DFT results

[LDA] tetragonal GaAlCdS4 (I-4): energy of formation = -0.9 eV/atom
[PET-MAD-S 1.6 (machine-learned potential)] orthorhombic MoVN2 (Imm2): energy of formation = -1.0 eV/atom
[r2SCAN] tetragonal VTiGe2 (P4/mmm): energy of formation = -0.2 eV/atom
[PBE] B2 AlIr (Pm-3m) (remark: doubtful: it includes the strain energy of another functional's geometry): energy of formation = -0.9 eV/atom; vs lab value: formation enthalpy = -0.9613 eV/atom (powder, direct synthesis calorimetry)
[SevenNet-l3i5 (machine-learned potential)] ZrTiN (P4/nmm): energy of formation = -1.2 eV/atom
[PBEsol] rhombohedral sodium bifluoride (R-3m): energy of formation = -2.3 eV/atom; vs lab value: formation enthalpy = -216.6 kcal/mol (298 K)
[rVV10] orthorhombic CuIrMoW (Pmm2): energy of formation = 0.0 eV/atom
[LDA] hexagonal CrC2 (P6222) (remark: doubtful: it includes the strain energy of another functional's geometry): energy of formation = 1.1 eV/atom
[PBE] trigonal Zn2MgSe2Te (P3m1): energy of formation = -0.8 eV/atom
[PBEsol] zircon-type yttrium phosphate: energy of formation = -3.2 eV/atom
[r2SCAN] 211 MAX phase AlNb2C: energy of formation = -0.6 eV/atom
[PET-OMat-S (machine-learned potential)] BInN2 (I-42d): energy of formation = -0.3 eV/atom